DFT results

[HSEsol] Y2ZrO5 (space group P21/c): mean atomic volume = 13 Å3/atom
[DFT (r2SCAN)] ScZr2Bi (space group Cmcm): mean atomic volume = 24 Å3/atom
[DFT (r2SCAN)] HfTi2Ge (space group Cmcm): mean atomic volume = 18 Å3/atom
[DFT (r2SCAN)] ScCr(BO3)2 (space group R-3): mean atomic volume = 9 Å3/atom
[r2SCAN+U+rVV10] Li3As (space group P63/mmc): mean atomic volume = 16 Å3/atom [experiment: volume = 16.27 Å³/atom (diffraction)]
[DFT (r2SCAN)] SrMg2Zn3 (space group P6/mmm): mean atomic volume = 21 Å3/atom
[DFT (r2SCAN)] KPd6Se2 (space group R-3m): mean atomic volume = 23 Å3/atom
[DFT (r2SCAN)] cubic SrSnO3 (space group Pm-3m): mean atomic volume = 13 Å3/atom [experiment: SrSnO3 (Pnma): volume = 13.13 Å³/atom (diffraction)]
[DFT (r2SCAN)] Dy3Ga5O12 (space group Ia-3d): mean atomic volume = 12 Å3/atom [experiment: volume = 11.65 Å³/atom (300 K, diffraction)]
[DFT (r2SCAN)] Y8P3S4 (space group R-3m): mean atomic volume = 23 Å3/atom
[hybrid DFT (HSE06)] YTiNbO6 (space group P21/c): mean atomic volume = 12 Å3/atom
[DFT (r2SCAN)] ZnInAsTe (space group I212121): mean atomic volume = 29 Å3/atom
[DFT (r2SCAN)] Mn3FeS6 (space group R-3): mean atomic volume = 18 Å3/atom
[DFT (r2SCAN)] CsGaS2-mC16: mean atomic volume = 32 Å3/atom [experiment: volume = 30.83 Å³/atom (diffraction)]
[hybrid DFT (HSE06)] Sr2SnS4 (space group Ama2): mean atomic volume = 27 Å3/atom [experiment: volume = 26.61 Å³/atom (diffraction)]
[DFT (r2SCAN)] Ca2Zn7Ga (space group P-4m2): mean atomic volume = 19 Å3/atom
[hybrid DFT (HSE06)] Mg2ZnN2 (space group I4/mmm): mean atomic volume = 16 Å3/atom
[DFT (r2SCAN)] ThFe2Ge2 (space group I4/mmm): mean atomic volume = 18 Å3/atom
[DFT (r2SCAN)] NaEuIrH6 (space group F-43m): mean atomic volume = 11 Å3/atom
[r2SCAN+rVV10] CaY2Te3 (space group P-3m1): mean atomic volume = 30 Å3/atom
[r2SCAN+rVV10] Mg3CdS4 (space group P-43m): mean atomic volume = 23 Å3/atom
[r2SCAN+rVV10] Y4Mg3Rh2 (space group P2/m): mean atomic volume = 25 Å3/atom
[DFT (r2SCAN)] KAgSn3 (space group I4mm): mean atomic volume = 29 Å3/atom
[r2SCAN+U] InV3O9 (space group C2/c): mean atomic volume = 17 Å3/atom